crystal  space group  theory  mean atomic volume [A^3/atom]  measured
C49 TiSi2  Cmcm  PET-MAD-S 1.6 (machine-learned potential)  14.1  TiSi2 (Fddd): volume = 14.14 Å³/atom (diffraction)
PdAg<sub>3</sub>  Pm-3m, #221  EAM (force field)  16.3  -
SnSiO<sub>4</sub>  I-4, #82  GGA-PBE  18.5  -
chalcopyrite AgAlSe2  I-42d  DFT-LDA  23.5  volume = 23.83 Å³/atom (diffraction)
AlGaSb<sub>2</sub>  R3m, #160  PET-OMat-S (machine-learned potential)  30.1  -
MoTaW<sub>8</sub>Nb<sub>4</sub>  Amm2, #38  GGA-PBE  16.7  -
SnGe<sub>2</sub>  P-3m1, #164  SevenNet-l3i5 (machine-learned potential)  27.4  -
B3 MgO  -  PET-OMat-S (machine-learned potential)  12.3  MgO (Fm-3m): volume = 9.35 Å³/atom (300 K, diffraction)
LaGe<sub>2</sub>TaO<sub>8</sub>  I-4m2, #119  GGA-PBE  13.1  -
Sb4Se3Te2S  Pm  PET-OMat-S+D3(BJ) (machine-learned potential)  27.8  -
ZrHf<sub>2</sub>STe<sub>3</sub>Se<sub>2</sub>  Cm, #8  rev-vdW-DF2  27.3  -
InAl<sub>5</sub>P<sub>3</sub>As<sub>3</sub>  Pm, #6  GGA-PBEsol  22.4  -
θ-Al<sub>2</sub>O<sub>3</sub>  C2/m, #12  GGA-PBEsol  9.5  volume = 9.37 Å³/atom (diffraction)
layered hexagonal AlN  -  GGA-PBE  10.0  AlN (P63mc): volume = 10.43 Å³/atom (diffraction)
rhombohedral NbNaO<sub>3</sub>  R3c, #161  GGA-PBEsol  11.9  volume = 11.93 Å³/atom (84 K, diffraction)
YLuSe2F2  #166  PET-MAD-S 1.6 (machine-learned potential)  20.5  -